{"compound": "MgSnSi2O7", "space_group": "No. 5", "method": "PBE0", "calculated smallest direct gap [eV]": 5.883}
{"compound": "AlTaO4", "space_group": "No. 36", "system": "on the lattice of ScTaO4", "method": "PBE+U", "calculated smallest direct gap [eV]": 3.498}
{"compound": "Cs2AlGaS4", "space_group": "No. 5", "method": "GW (G0W0@PBEsol)", "calculated smallest direct gap [eV]": 4.975}
{"compound": "Ge4STe3", "space_group": "Pm", "system": "+1.5% biaxial strain in the (001) plane", "method": "HSE06@PBE", "remark": "doubtful: the k-points may have missed a band edge, or a crossing of bands", "calculated smallest direct gap [eV]": 0.850}
{"compound": "NaLuTi2O6", "space_group": "No. 38", "method": "HSE06 hybrid DFT", "calculated smallest direct gap [eV]": 4.499}
{"compound": "Ga5AlN6", "space_group": "No. 157", "system": "+4.5% biaxial strain in the (0001) plane", "method": "HSE06@PBE", "calculated smallest direct gap [eV]": 2.875}
{"compound": "orthorhombic NaTaO3", "space_group": "No. 62", "system": "+1% uniaxial strain along [001]", "method": "HSE06@PBE", "calculated smallest direct gap [eV]": 4.356, "experiment": "unstrained NaTaO3 (perovskite, Pnma): band gap 4.0 eV (approximate)"}
{"compound": "ordered WSe0.5Te1.5", "space_group": "No. 156", "system": "-1.6% biaxial strain in the (0001) plane", "method": "HSE06@PBE", "calculated smallest direct gap [eV]": 1.552}
{"compound": "ordered Mg0.5Zn0.5Br2", "space_group": "No. 10", "method": "HSE06@PBE", "calculated smallest direct gap [eV]": 4.447}
{"compound": "2H-InAs", "method": "r²SCANh", "calculated smallest direct gap [eV]": 0.656, "experiment": "InAs (wurtzite, P63mc): band gap 0.48 eV (nanostructure, 10 K, polarized photocurrent spectroscopy)"}
{"compound": "ScInAlN3", "space_group": "No. 156", "system": "+0.75% uniaxial strain along [11-20]", "method": "GGA-PBEsol", "calculated smallest direct gap [eV]": 1.697}
{"compound": "Ca3PbF8", "space_group": "No. 65", "method": "HSE06@PBE", "calculated smallest direct gap [eV]": 6.450}
{"compound": "CaFCl", "space_group": "No. 194", "system": "+2% biaxial strain in the (11-20) plane", "method": "HSE06@PBE", "calculated smallest direct gap [eV]": 7.093}
{"compound": "WMo3SSe7", "space_group": "P3m1", "method": "HSE03", "calculated smallest direct gap [eV]": 1.182}
{"compound": "ordered GaP0.75As0.25", "space_group": "No. 38", "method": "GGA-PBEsol", "calculated smallest direct gap [eV]": 1.254}
{"compound": "Li2ClF", "space_group": "No. 123", "system": "-1.5% uniaxial strain along [100]", "method": "HSE06@PBE", "calculated smallest direct gap [eV]": 7.843}
{"compound": "ordered Hf0.5Zr0.5O2", "space_group": "No. 115", "system": "+1.2% shear strain between [001] and [110]", "method": "GW (G0W0@PBE)", "calculated smallest direct gap [eV]": 6.018}
{"compound": "HfWO5", "space_group": "No. 6", "method": "r2SCAN meta-GGA", "calculated smallest direct gap [eV]": 1.000}
{"compound": "anatase-type ZrO2", "space_group": "No. 141", "system": "-3% biaxial strain in the (110) plane", "method": "GW (G0W0@PBE)", "calculated smallest direct gap [eV]": 5.680, "experiment": "unstrained ZrO2 (monoclinic, P21/c): smallest direct gap 5.3 eV (electron energy loss spectroscopy)"}
{"compound": "ordered Mg0.25Zn0.75S", "space_group": "No. 221", "method": "r²SCAN+rVV10", "calculated smallest direct gap [eV]": 0.610, "experiment": "Mg0.25Zn0.75S (alloy, P63mc): band gap 3.95 eV (film, 300 K, optical transmission)"}
{"compound": "ScGaY2N4", "space_group": "No. 111", "method": "PBEsol0", "calculated smallest direct gap [eV]": 2.350}
{"compound": "Pb2TiSnO6", "space_group": "No. 123", "system": "on the lattice of Ba2TiSnO6", "method": "BLYP", "calculated smallest direct gap [eV]": 2.257}
{"compound": "NaLiB2O4", "space_group": "No. 82", "system": "-2.4% uniaxial strain along [110]", "method": "PBE+D3(BJ)", "calculated smallest direct gap [eV]": 6.986}
{"compound": "PbHfO3", "space_group": "No. 87", "method": "HSE06@PBE", "calculated smallest direct gap [eV]": 3.395, "experiment": "PbHfO3 (perovskite, Pbam): band gap 3.4 eV (optical measurement)"}
{"compound": "TiSeTe", "system": "two-dimensional structure", "method": "HSE06 hybrid DFT", "calculated smallest direct gap [eV]": 1.331}
{"compound": "Zr3Ge2SiN8", "space_group": "No. 6", "method": "HSE06@PBE", "calculated smallest direct gap [eV]": 3.254}
{"compound": "Na2ZnBr4", "space_group": "No. 62", "system": "-2.25% biaxial strain in the (001) plane, other dimensions held", "method": "HSE06@PBE", "calculated smallest direct gap [eV]": 5.029}
{"compound": "ordered Mg0.75Zn0.25O", "space_group": "No. 166", "system": "-0.5% uniaxial strain along [0001]", "method": "PBE+D3(BJ)", "calculated smallest direct gap [eV]": 3.386}
{"compound": "Mg4SSeTe2", "space_group": "No. 111", "system": "+1% biaxial strain in the (001) plane", "method": "HSE06@PBE", "calculated smallest direct gap [eV]": 2.666}
{"compound": "GaP", "space_group": "No. 166", "method": "DFT-LDA", "calculated smallest direct gap [eV]": 1.163, "experiment": "GaP (F-43m): smallest direct gap 2.78 eV (298 K, at zone centre)"}
{"compound": "Y3In5N8", "space_group": "No. 35", "system": "-1.2% biaxial strain in the (001) plane", "method": "HSE06@PBE", "calculated smallest direct gap [eV]": 2.228}
{"compound": "Mg2SiO4", "space_group": "Fd-3m", "method": "PBE0", "calculated smallest direct gap [eV]": 7.398, "experiment": "Mg2SiO4 (forsterite, Pnma): band gap 8.8 eV"}